At the rev-vdW-DF2 level, GeSe (space group P6_3/mmc) shows a volume of 22.9 Å³ per atom. Experiment gives GeSe (Pnma) a volume of 22.57 Å³/atom (diffraction).

According to r2SCAN, Au8Zn2Al (space group C2/m) (-3% biaxial strain parallel to (100)) has a longest Al bond length in the first coordination shell of 3.314 angstrom and an εzz (z normal to the (100) plane) of 5.440 %.

At the r2SCAN level, LaYCo2CSi2 (space group Cm) shows a DOS within ~0.2 eV of EF of 0.610 states/eV per atom.

According to optB88-vdW, MoZrW2C4 (space group P2/m) has a DOS within ~0.2 eV of EF of 0.470 states/eV per atom.

According to LDA, ordered Sr0.5Ca0.5SnO3 (space group P4/mmm) (remark: doubtful: it includes the strain energy of another functional's geometry) has a ΔEf of -2.49 eV/atom.

According to MACE-MPA-0 (machine-learned potential), KYHfTiO6 (space group F-43m) has a ΔEf of -3.12 eV/atom.

According to HSE06, Ta2N (space group P-31m) (-0.75% biaxial strain in the (0001) plane) has a volume of 13.1 Å³ per atom.

According to r2SCAN, TiTaNiSi5 (space group P4/mmm) has a ΔEf of -0.09 eV/atom.

According to PET-MAD-S 1.6 (machine-learned potential), Nb2ZrTaW4Si4 (space group Amm2) has a volume of 15.4 Å³ per atom.

At the PBEsol level, NaTaF6 (space group Fm-3m) (+1% biaxial strain parallel to (111)) shows an energy relative to the unstrained structure of 0.202 meV per atom and an avg. in-plane stress (+ = tension) of 0.203 GPa.

According to SevenNet-l3i5 (machine-learned potential), ScNiGa (space group P-62m) has a volume of 15.8 Å³ per atom.

According to PET-MAD-S 1.6 (machine-learned potential), CsSbCl6 (space group R-3m) has a ΔEf of -1.30 eV/atom.

According to AM05, LuGa3C3 (space group Cc) (remark: doubtful: it includes the strain energy of another functional's geometry) has a ΔEf of 0.33 eV/atom.

According to r2SCAN, VFeCoPt (space group Pmmm) (remark: doubtful; without LO-TO splitting) has a highest Γ-point phonon frequency of 245 cm-1.

According to rVV10, PtNi3S6 (space group R3) has a DOS within ~0.2 eV of EF of 0.612 states/eV per atom.

At the HSE06 level, TaNbW2Co8 (space group P3m1) (-1.5% uniaxial strain along [1-100]) shows a calculated band-gap energy of 0.00 eV.